Calculated properties

1. barium strontium titanium oxide (BaSrTi₂O₆) (P4/mmm): SevenNet-0 (machine-learned potential) cell volume per atom 12.7 Å³ per atom
2. wurtzite-derived ZnSiN₂, under uniaxial strain of -1% in the [001] direction: DFT-LDA cell volume per atom 10.0 Å³ per atom
3. Zr₃SiO₈ (P2/m): rigid-ion Morse (force field) cell volume per atom 11.7 Å³ per atom
4. Cr2O3 (R-3c), +1% biaxial strain in the (11-20) plane: GGA-PBEsol cell volume per atom 9.4 Å³ per atom [measured: unstrained Cr2O3 (R-3c): volume = 9.66 Å³/atom (diffraction)]
5. copper manganese tin selenide (Cu₂MnSnSe₄) (Fmm2): GGA-PBEsol cell volume per atom 23.6 Å³ per atom
6. iron arsenide (FeAs₂) (Pnnm): WC cell volume per atom 15.0 Å³ per atom [measured: volume = 15.19 Å³/atom (diffraction)]
7. HFeO₂ (Cmcm), unrelaxed symmetry: Cmcm: GGA-PBE cell volume per atom 8.8 Å³ per atom [measured: volume = 9.26 Å³/atom (diffraction)]
8. L10 NiFe (P4/mmm): GGA-PBE cell volume per atom 11.4 Å³ per atom [measured: volume = 11.49 Å³/atom (diffraction)]
9. ordered Si₀.₅Ge₀.₅ (P3m1), ε_biax = +2.4% in the (0001) plane: PET-OMAD-S (machine-learned potential) cell volume per atom 22.0 Å³ per atom
10. indium gallium aluminum arsenide (In₂GaAlAs₄) (Pm): GGA-PBE cell volume per atom 26.5 Å³ per atom
11. TiSi₃O₈ (C2/m), ε_biax = +1.5% in the (010) plane: SevenNet-0+D3(BJ) (machine-learned potential) cell volume per atom 8.7 Å³ per atom
12. FeYAsS (P4/nmm): SevenNet-l3i5 (machine-learned potential) (remark: doubtful: it relaxed to a cell whose proportions differ from the given one's by over 8%) cell volume per atom 18.3 Å³ per atom
13. ScInN2 (R-3m), at 6 GPa: SevenNet-l3i5 (machine-learned potential) cell volume per atom 11.9 Å³ per atom
14. Sn₂GeSiO₈ (Cmm2), ε_biax = +3% in the (010) plane: GGA-PBE cell volume per atom 11.2 Å³ per atom
15. tetragonal AgNbO₃, ε_biax = -1% in the (001) plane: MACE-MPA-0 (machine-learned potential) cell volume per atom 12.5 Å³ per atom [measured: unstrained AgNbO3 (Pbcm): volume = 12.15 Å³/atom (292 K, diffraction)]
16. InSb₃SeTe₅ (Cm): PBE+D3(BJ) cell volume per atom 30.1 Å³ per atom
17. tungsten zirconium silicide (WZrSi₂) (Pmc2₁): r2SCAN meta-GGA cell volume per atom 15.7 Å³ per atom
18. V2CO (R-3m): GGA-PBEsol cell volume per atom 9.1 Å³ per atom
19. sodium fluoride (Na₂F) (P3̄m1): GGA-PBEsol cell volume per atom 19.5 Å³ per atom
20. HfZrO4 (Cmmm): GGA-PBE cell volume per atom 12.8 Å³ per atom
21. ringwoodite (Mg₂SiO₄): PBE+D3 cell volume per atom 9.6 Å³ per atom [measured: volume = 9.36 Å³/atom (diffraction)]
22. MoGeSi (P2₁/m), under uniaxial strain of +1% in the [100] direction: GGA-PBE cell volume per atom 15.2 Å³ per atom
23. Y2Sc3N5 (R-3m), -3% uniaxial strain along [0001]: GGA-PBEsol cell volume per atom 12.2 Å³ per atom
24. thorium boride (ThB₁₂) (Fm3̄m), ε_biax = -1.2% in the (111) plane: CHGNet 0.3.0 (machine-learned potential) cell volume per atom 8.3 Å³ per atom